With GW (G₀W₀@HSE06), we obtain for chalcopyrite GaAgSe2 (under uniaxial strain of +0.8% in the [110] direction) a calculated band gap of 1.69 eV. Experiment gives unstrained GaAgSe2 (I-42d) a band gap of 1.83 eV (polycrystal, 10 K, photoluminescence).

With hybrid DFT (HSE06), we obtain for RhSrKF6 (space group P312, No. 149) (biaxially strained by +1.5% in the (11-20) plane, cell otherwise fixed) a calculated band gap of 4.48 eV.

With hybrid DFT (HSE06), we obtain for Ge4Si (space group C2/m) a calculated band gap of 0.98 eV. Measurements on Ge0.8Si0.2 (alloy, Fd-3m) find a band gap of 0.86 eV (single crystal).

Calculations on Ca2AsPS6 (space group R3) (+1% biaxial strain in the (0001) plane) with rev-vdW-DF2 yield a calculated band gap of 2.39 eV.

Calculations on 3R-WS2 (under uniaxial strain of -0.5% in the [11-20] direction) with r2SCAN+D3(BJ) yield a calculated band gap of 1.16 eV. Measurements on unstrained WS2 (3R, R3m) find an optical gap of 2.07 eV.

Calculations on SnClI (space group C2/m) with hybrid DFT (HSE06) yield a calculated band gap of 2.89 eV.

With PBE0-1/3, we obtain for ScIn2AlN4 (space group C2/m) a calculated band gap of 4.00 eV.

With r2SCAN+SOC, we obtain for orthorhombic CuSrO2 ((010)-plane biaxial strain: -3%) (remark: doubtful: a missing or small moment may come from starting with too little spin, or none) a calculated band gap of 0.00 eV. When CuSrO2 (Cmcm) is measured, the optical gap is 1.42 eV (roughly, for light polarised along the Cu–O chains, at 300 K, by optical absorption and photoreflectance, on a single crystal).

With HISS, we obtain for ScAgIn (space group Pm) a calculated band gap of 0.00 eV.

With PBE0, we obtain for BiAlZn2O6 (space group R3, No. 146) ((11-20)-plane biaxial strain: -3%) a calculated band gap of 3.20 eV.

With LC-ωPBE, we obtain for Y2S3 (space group P-3m1, No. 164) a calculated band gap of 7.37 eV. In the lab, Y2S3 (monoclinic, P21/m) shows a band gap of 2.58 eV.

Calculations on AlPdTiLi (space group F-43m, No. 216) with PBE0 yield a calculated band gap of 1.77 eV.

Calculations on IrCo3Nb4 (space group I4/mmm, No. 139) (under uniaxial strain of -3% in the [110] direction) with MGGAC yield a calculated band gap of 0.00 eV.

Calculations on PbRhHfLi (space group F-43m, No. 216) with hybrid DFT (HSE06) yield a calculated band gap of 1.58 eV.

With mTASK, we obtain for InBiCl6 (space group P312) a calculated band gap of 4.92 eV.

With hybrid DFT (HSE06), we obtain for SnCu (space group P6/mmm, No. 191) a calculated band gap of 0.00 eV.

Calculations on Al2Zn2Sr (space group P4/mmm, No. 123) with optPBE-vdW yield a calculated band gap of 0.00 eV.

Calculations on 4H-ZnS (space group P63mc) (at 5 GPa) with DFT (r2SCAN) yield a calculated band gap of 3.02 eV. Experimentally, ZnS (4H, P63mc) at ambient pressure has a band gap of 3.85 eV.

Calculations on NbHf2LaO8 (space group I-4, No. 82) with hybrid DFT (HSE06) yield a calculated band gap of 5.15 eV.

With hybrid DFT (HSE06), we obtain for Ge5Si3C6 (space group Cm, No. 8) a calculated band gap of 0.00 eV.

Calculations on HfAsN (space group P4/nmm, No. 129) with hybrid DFT (HSE06) yield a calculated band gap of 0.00 eV.

With GAM, we obtain for Bi2OS2 (space group P4/nmm, No. 129) a calculated band gap of 1.15 eV. In the lab, it shows a band gap of 0.99 eV (tetragonal layered, CeOBiS2 type, powder, diffuse reflectance).

With revPBE0, we obtain for MgTe (space group F-43m, No. 216) a calculated band gap of 4.01 eV. When it is measured, the band gap is 3.4 eV (zincblende, direct, low temperature).

With hybrid DFT (HSE06), we obtain for Ga4GeP2Se (space group I-42m, No. 121) a calculated band gap of 1.66 eV.